DFT results

With HSE06@PBE, we obtain for Na2H3CO4F [P21/m] (under biaxial strain of +1% in the (010) plane) a theoretical minimum direct band gap of 7.134 eV.
Calculations on SiO2 [C2221] (under biaxial strain of +1% in the (001) plane) with HSE06@PBE yield a theoretical minimum direct band gap of 7.469 eV. When unstrained SiO2 (P42/mnm) is measured, the optical gap is 8.75 eV (single crystal, 290 K, optical absorption threshold).
Calculations on LaLuO3 [P3m1] (in the LaScO3 lattice) with DFT-LDA yield a theoretical minimum direct band gap of 4.441 eV. Experimentally, LaLuO3 (Pnma) has an optical gap of 5.6 eV (at an unstated temperature, on a single crystal).
Calculations on KLaTi2O6 [P4/mmm] with GGA-PBE yield a theoretical minimum direct band gap of 2.059 eV.
With GGA-PBEsol, we obtain for ordered Mg0.5Zn0.5O [P4/mmm] (under biaxial strain of +1.5% in the (001) plane) a theoretical minimum direct band gap of 2.663 eV. As measured, Mg0.5Zn0.5O (alloy, P63mc) has a band gap of 4.5 eV (film).
With HSE06@PBE, we obtain for ordered Ge0.125Si0.875 [Pmm2] a theoretical minimum direct band gap of 1.220 eV.
With WC, we obtain for KMgAs [P4/nmm] a theoretical minimum direct band gap of 1.254 eV.
Calculations on PbGeSeS3 [P1] (in the SnGeSeS3 lattice) with HSE06@PBE yield a theoretical minimum direct band gap of 1.443 eV.
With GGA-PBEsol, we obtain for CsAgO [I4/mmm] (under biaxial strain of +2% in the (001) plane) a theoretical minimum direct band gap of 1.288 eV.
Calculations on bridgmanite (MgSiO3) (uniaxial strain ∥ [100]: +1.5%, transverse dimensions constant) with HSE06@PBE yield a theoretical minimum direct band gap of 7.643 eV. In the lab, unstrained MgSiO3 (enstatite, Pbca) shows a band gap of 8.8 eV (300 K, normal-incidence specular reflectance).
With GLLB-SC, we obtain for Ba2SnTiO6 [P4/mmm] a theoretical minimum direct band gap of 4.016 eV.
With GW (G0W0 from PBE), we obtain for hexagonal BN a theoretical minimum direct band gap of 5.133 eV. In the lab, BN (hexagonal (h-BN), P63/mmc) shows a smallest direct gap of 6.4 eV (film, 300 K, photocurrent spectroscopy).
With GGA-PBE, we obtain for ordered Ba0.5Ca0.5TiO3 [P4/mmm] (in the SrCaTi2O6 lattice) a theoretical minimum direct band gap of 2.220 eV.
Calculations on rock-salt BaSe with HSE06@PBE yield a theoretical minimum direct band gap of 3.038 eV. In the lab, it shows a smallest direct gap of 3.66 eV (NaCl structure, 2 K, at X).
Calculations on HfGe2SiO8 [C2/m] with DFT-LDA yield a theoretical minimum direct band gap of 2.536 eV.
Calculations on AlPS2Te2 [C2] ((001) biaxial strain, ε∥ = +3%, ε⊥ = 0) with HSE yield a theoretical minimum direct band gap of 1.230 eV.